Simulation summary

We ran DFT-PBE on monoclinic Hg$_{5}$ZnSSe$_{5}$ (#6) and found that its E$_{form}$ is -0.26 eV/atom. When cubic Ca$_{3}$CSe (#221) (using the Ca$_{3}$CTe cell parameters) is calculated with DFT (LDA) (remark: without LO-TO splitting), the highest Γ-point phonon frequency is 369 1/cm. When AlPO4 (I-4) is calculated with DFT-r2SCAN, the CBM effective mass is 0.56 m_0. We ran DFT-PBEsol on HfTiO4 (Pmmm) (+4.5% shear strain between [100] and [001]) and found that its average nearest-neighbor distance ⟨d$_{NN}$⟩ is 1.987 Å, its minimum first-shell distance around Hf is 2.017 Å and its first-shell Hf bond distance (max.) is 2.082 Å. When tetragonal Cs$_{2}$ZrF$_{4}$Br$_{2}$ (#123) is calculated with DFT-PBEsol (remark: without LO-TO splitting), the highest Γ-point phonon frequency is 578 1/cm. When matlockite-type PbFBr is calculated with HSE06@PBE, the calculated energy band gap is 2.98 eV. When Cu (Fm-3m) is calculated with DFT-PBE, the volume is 12.0 Å³/atom. As measured, it has a volume of 11.81 Å³/atom (diffraction). We ran DFT-HSE06 on beta-CuBr and found that its calculated min. direct gap is 2.196 eV. Experiment gives CuBr (γ, cubic, F-43m) a band gap of 3.08 eV (direct, at low temperature). We ran PET-OMat-S (machine-learned potential) on orthorhombic HfZr$_{2}$N$_{3}$ (#71) and found that its bulk modulus is 241 GPa. When rhombohedral Sr$_{2}$NCl (#166) is calculated with HSE06@PBE, the calculated min. direct gap is 3.015 eV. When a sheet of MoSTe is calculated with SCAN (remark: doubtful), the VBM depth below vacuum is 4.57 eV. We ran DFT-PBE on a sheet of Sn3S5Se and found that its unit cell dimension a is 3.726 Å, its lattice parameter b is 19.32 Å, its average nearest-neighbor distance ⟨d$_{NN}$⟩ is 2.607 Å and its vertical height h between the lowest and highest atoms is 3.139 Å. When 4H-SiC (ε_[0001] = +1%, uniaxial) is calculated with DFT-PBEsol, the lowest zone-center optical phonon frequency (negative if imaginary) is 188.5 1/cm and the one-third of the trace of the high-frequency dielectric tensor is 7.208. Experiment gives unstrained SiC (4-layer polytype, P63mc) an electronic permittivity of 6.78 (along c, fit to measured refractive indices). We ran DFT-PBEsol on Zn3PbTe4 (P63mc) (remark: without LO-TO splitting) and found that its highest Γ-point phonon frequency is 178 1/cm. We ran DFT-PBE on L10 NiPt (#123) and found that its D$_{calc}$ is 15.73 g/cm^3, its average nearest-neighbor distance ⟨d$_{NN}$⟩ is 2.642 Å, its unit cell dimension a is 2.719 Å, its lattice parameter c is 3.624 Å and its average distance from the Ni site to its 12 nearest neighbors is 2.667 Å. We ran optB88-vdW on WSi (Cmmm) and found that its electronic DOS in a window of about ±0.2 eV centered on the Fermi energy is 0.628 states/eV per atom.